When rutile TiO2 in P42/mnm is calculated with PET-OMAD-S (machine-learned potential), the G<sub>Hill</sub> is 86.61 GPa, the isotropic Young's modulus in the Voigt–Reuss–Hill (VRH) scheme is 229.4 GPa, the second-order elastic constant C<sub>11</sub> is 241.0 GPa, the second-order elastic constant C<sub>12</sub> is 208.7 GPa, the second-order elastic constant C<sub>13</sub> is 157.8 GPa and the second-order elastic constant C<sub>33</sub> is 472.8 GPa. Measurements on it find a shear modulus of 112.44 GPa (rutile, single crystal, 298 K, Hill average from single-crystal constants, ultrasonic pulse), a Young's modulus of 290 GPa (rutile), a C11 of 266 GPa (rutile, single crystal), a C12 of 176 GPa (rutile, single crystal, 293 K), a C13 of 150 GPa (rutile) and a C33 of 484 GPa (rutile, single crystal, 293 K). When LiCu<sub>2</sub> in P-3m1 is calculated with WC, the electronic DOS in a window of about ±0.2 eV centered on the Fermi energy is 0.289 states/eV per atom and the average Fermi velocity is 9.394 10⁵ m/s. When α-AlH<sub>3</sub> (at 3 GPa) is calculated with r2SCAN, the V/N is 7.7 Å³ per atom. When AlH3 (Pnnm) at ambient pressure is measured, the volume is 9.52 Å³/atom (293 K, diffraction). We ran GLLB-SC on Pb4Zr2Sb2O13 in Imm2 (at 3 GPa) and found that its electron band mass is 0.39 m_0.